Compound	Symmetry	Case	Functional	Remark	Result	expt.
ordered Ga0.25Al0.75N	P-4m2, tetragonal	uniaxial strain ε = +1% along [001]	DFT-PBEsol	-	C33 286.4 GPa; C44 169.7 GPa; E_strained − E_unstrained 0.562 meV per atom; uniaxial stress σ (positive in tension) 1.759 GPa; VRH Poisson's ratio 0.254; polycrystalline longitudinal sound velocity 9.348 km s⁻¹	-
Sr2TeO	P4/mmm, tetragonal	-	DFT (LDA)	doubtful: the cell and its end members may not have kept one structure	formation energy referenced to the Fm-3m phases of SrO and SrTe 637.8 meV per atom	-
ordered In0.25Al0.75As	P-43m, cubic	-	PET-OMat-S (machine-learned potential)	-	volume per atom 25 Å³/atom	-
β-WB	Cmcm	-	DFT-PBEsol	-	length of lattice vector a 3.152 angstrom; unit-cell parameter b 8.444 angstrom; c-axis lattice parameter 3.085 angstrom; mass per unit volume 15.75 g/cm3; nearest-neighbor distance averaged over all atoms 2.086 angstrom	a = 3.135, b = 8.454, c = 3.066 Å (on the paper's own axes), density = 16 g/cm³ (β)
ordered Mg0.5Zn0.5O	P-6m2, hexagonal	-	DFT-PBE	-	directionally averaged hole effective mass (harmonic mean) 1.025 m_e	-
rock-salt CaSe	-	uniaxial strain ε = +2.25% along [001]	DFT-PBEsol	-	VRH Poisson's ratio 0.220; polycrystalline longitudinal sound velocity 4.922 km s⁻¹; isotropic aggregate VS 2.950 km s⁻¹; elastic Debye temperature θD 329.4 K	-
NaCl-type SrSe	-	-	PBEsol on HSE06 bands with spin–orbit coupling	-	mean mobility of electrons over crystal directions at 300 K 53.02 cm² V⁻¹ s⁻¹	-
CaPbTe2	P4/mmm, tetragonal	-	DFT-PBEsol	doubtful	formation energy referenced to the Fm-3m phases of CaTe and PbTe 15.92 meV per atom	-
IrO2	P42/mnm	-	DFT (LDA)	-	electronic density of states near the Fermi level (within about 0.2 eV) 0.449 states/eV per atom	-
ordered Sn0.5Ge0.5O2	I-4m2, tetragonal	-4.5% equibiaxial strain in (100), other strain components zero	GLLB-SC	-	theoretical band-gap energy 4.3 eV	-
half-Heusler LiZnP	-	12 GPa	LDA (VWN)	-	theoretical smallest direct gap 2.294 eV	-
Ti2NbMoN4	Cmmm, orthorhombic	-	PET-MAD-S 1.6 (machine-learned potential)	-	bulk modulus B 271 GPa	-
TiWTaC	P-6m2	-	WC	-	electronic density of states near the Fermi level (within about 0.2 eV) 0.798 states/eV per atom	-
AlBN2	P-4m2, tetragonal	(001) plane strained biaxially by +3%	DFT-PBEsol	-	volume per atom 8 Å³/atom	-
ordered Ga0.5Al0.5N	P3m1, trigonal	-	DFT-PBEsol	-	C33 381.0 GPa; C44 96.97 GPa; VRH Poisson's ratio 0.260; hardness (Vickers, empirical estimate) 16.93 GPa; polycrystalline longitudinal sound velocity 8.545 km s⁻¹; isotropic aggregate VS 4.868 km s⁻¹	-
BN	P-6m2, hexagonal	-	r2SCAN+rVV10	-	electron effective mass m* 0.77 m_e	-
zinc-blende InP	F-43m	-0.75% biaxial strain in the (001) plane	GW (G0W0@LDA)	-	theoretical smallest direct gap 1.250 eV	unstrained InP (F-43m): band gap = 1.35 eV (300 K)
A15 Mo3Si	Pm-3n	-	DFT (LDA)	doubtful	electronic density of states near the Fermi level (within about 0.2 eV) 0.485 states/eV per atom	-
AlBNP	P3m1, trigonal	8 GPa	DFT-PBEsol	-	theoretical smallest direct gap 1.404 eV	-
TaNbN	P4/nmm	-	DFT (LDA)	-	formation energy from the elements -1.1 eV/atom	-
BaPd	Cmcm, orthorhombic	-	PET-OMAD-S (machine-learned potential)	-	volume per atom 29 Å³/atom	-
2H-AlN	-	3 GPa	DFT-PBEsol	-	length of lattice vector a 3.101 angstrom; c-axis lattice parameter 4.961 angstrom; mass per unit volume 3.295 g/cm3; nearest-neighbor distance averaged over all atoms 1.883 angstrom; shortest Al nearest-neighbour distance 1.883 angstrom; d_max from Al to its first coordination shell 1.896 angstrom	AlN (hexagonal, P63mc) at ambient pressure: density = 3.26 g/cm³ (theoretical); AlN (wurtzite, P63mc) at ambient pressure: a = 3.112, c = 4.981 Å
rock-salt TiC	-	(110) plane strained biaxially by +0.8%	DFT-r2SCAN	without LO-TO splitting	highest Γ-point phonon frequency 509 1/cm	-
BP	P63/mmc, hexagonal	-	DFT-PBEsol	-	formation energy from the elements 0.7 eV/atom	BP (cubic, F-43m): formation enthalpy = -27.6 kcal/mol (298 K)